crystal; space group; system; theory; V/N [Å³/atom]; lab value
Ti-Ni compound TiNi5; P63/mmc, #194; -; r2SCAN+rVV10; 11.3; -
boron monosulfide (BS); P-3m1, #164; -; PBEsol+D3; 13.4; -
Mn-Co-Sn-Pb compound Mn4Co8SnPb3; Pm-3m, #221; -0.8% [001] uniaxial strain; MACE-MPA-0 (machine-learned potential); 14.2; -
Ir4Sb4SeS3; R3, #146; -; DFT-HSE06; 18.7; -
Sc-Pd-In compound Sc3Pd2In4; P-6, #174; -; PET-OMAD-S (machine-learned potential); 19.9; -
NiIrGe2; P21/c; -2.25% biaxial strain in the (001) plane; PET-OMat-S (machine-learned potential); 14.4; -
nickel diselenide (NiSe2); C2/m, #12; +3.6% isotropic strain within the (001) plane; DFT-r2SCAN; 18.6; unstrained NiSe2 (Pa-3): volume 17.65 Å³/atom (diffraction)
Ca6AlSnO2 (calcium aluminum tin oxide); Fm-3m, #225; +3% isotropic strain within the (001) plane; PET-MAD-S 1.6 (machine-learned potential); 23.5; -